hexagonal S6SnTa3 (P63/mcm)
functional: DFT (PBEsol)
lattice parameter a: 5.729 angstrom
length of lattice vector c: 14.49 angstrom
density: 6.884 g/cm³
average nearest-neighbour interatomic distance: 2.496 angstrom

orthorhombic NbO4V (Cmmm)
functional: DFT (PBEsol)
lattice parameter a: 6.570 angstrom
unit-cell edge length b: 6.665 angstrom
length of lattice vector c: 2.951 angstrom
density: 5.341 g/cm³
average nearest-neighbour interatomic distance: 1.970 angstrom
shortest V–neighbor distance in the first coordination shell: 1.960 angstrom

Mo6SnS8 (R-3)
functional: DFT (PBEsol)
lattice parameter a: 9.064 angstrom
length of lattice vector c: 11.34 angstrom
density: 5.870 g/cm³
average nearest-neighbour interatomic distance: 2.417 angstrom
shortest Mo–neighbor distance in the first coordination shell: 2.377 angstrom
first-shell Mo bond distance (max.): 2.750 angstrom
measured: a = 9.206, c = 11.364 Å (diffraction)

ZnTlGaO4 (R3m), at 3 GPa
functional: DFT (PBEsol)
lattice parameter a: 3.363 angstrom
length of lattice vector c: 25.84 angstrom
density: 7.943 g/cm³
average nearest-neighbour interatomic distance: 1.987 angstrom
shortest Tl–neighbor distance in the first coordination shell: 2.246 angstrom
first-shell Tl bond distance (max.): 2.263 angstrom